DFT results

1. ZrCo3Si2 [C2/m]: r²SCAN average volume per atom 12.8 Å³ per atom
2. Cu3Mg2SbO6 [R-3c]: HSE computed Eg^dir 2.50 eV
3. Sm4RhIn [F-43m]: r²SCAN with the coupling to phonons electronic heat capacity coefficient γel (r2SCAN functional) 12.86 mJ/(mol K²)
4. InV3O8 [P1]: r²SCAN+U computed Eg^dir 1.10 eV
5. sodium hexahydroxogermanate(IV) [P-3]: r²SCAN+rVV10 average volume per atom 8.6 Å³ per atom
6. Ba3Ga4O9 [P-1]: Boltzmann equation in r²SCAN off-diagonal share of the lattice thermal conductivity at room temperature from r2SCAN Boltzmann transport 24.61 %, κL anisotropy (max/min) at room temperature from the r²SCAN phonon BTE 1.24, lowest directional κL at room temperature (r2SCAN, phonon BTE) 1.39 W/(m K), mean phonon Γ/ω at room temperature (r2SCAN BTE) 3.24 %, average κL (r2SCAN, 300 K) 1.51 W/(m K)
7. AgMg2InSe4 [Cm]: r²SCAN+rVV10 blueshift of the highest-frequency Raman-active mode under 1% linear compression 12.7 cm⁻¹
8. half-Heusler MgCuBi, (111) slab: GGA-PBEsol surface formation energy 0.88 J m-2
9. ZrTi2Ni [Cmcm], spin-orbit: if heavy: isotropic Eliashberg theory in r²SCAN r2SCAN superconducting transition temperature from isotropic Eliashberg theory including any spin-orbit correction 6.2 K
10. Bi3V16O32 [P1]: r²SCAN+U shear modulus 64 GPa, Young's modulus E 169 GPa
11. zircon-type scandium orthovanadate: HSE06+D3 average volume per atom 11.4 Å³ per atom; vs experiment: volume = 11.79 Å³/atom (296 K, diffraction)
12. Zn2InPN4 [Pmn2_1]: r²SCAN bulk modulus 180 GPa
13. Nb3Si [I-4], (001) slab: r²SCAN WF 4.26 eV
14. ordered MgSe0.8S0.2 [Immm], (010) slab: r²SCAN surface formation energy 0.40 J m-2
15. Pd5ZnAs [P4/mmm]: r²SCAN mass per unit volume 10.37 g/cm³, ΔE vs. competing phases -11 meV/atom, crystal binding energy relative to isolated atoms 3.98 eV atom⁻¹, density of states at the Fermi level 0.31 per eV per atom
16. Nd2MgSnO6 [P21/c]: HSE (remark: 4f moments left out) magnetic moment 0.00 Bohr magnetons per atom
17. LiSnP [R-3m]: Meep, on r²SCAN+rVV10 WGP extinction ratio at 193 nm 12.3 dB, wire grid polarizer transmission (193 nm) 29 %
18. Zr2Fe2Ni5 [C2/m]: r²SCAN average volume per atom 13.1 Å³ per atom
19. ferropseudobrookite (ferrous dititanate): r²SCAN magnetic moment 0.00 Bohr magnetons per atom
20. manganese(II) titanate-II: r²SCAN+U Λ50 (r2SCAN+U phonon BTE, 300 K) 39.6 nm, r2SCAN+U BTE 4ph share of heat-carrying phonon scattering at room temperature 5.4 %
21. YThCo4B4 [P4/mmm], (001) slab, non-spin-polarized: r²SCAN WF 2.05 eV
22. CaCdZn2S4 [I-42m]: DD-RSH-CAM with spin-orbit coupling computed VBM–CBM gap 3.82 eV
23. Ba2CaO3 [P-3m1]: r²SCAN average volume per atom 18.6 Å³ per atom
24. Ag5Al3 [C2/m]: r²SCAN average interband ε2 from 800 to 2500 nm 41.3, spectrally averaged (700–1350 nm) volume-normalised absorption of a small nanosphere in water 3.28 μm² per μm³, spectrally averaged (400–700 nm) volume-normalised absorption of a small nanosphere in water 12.7 μm² per μm³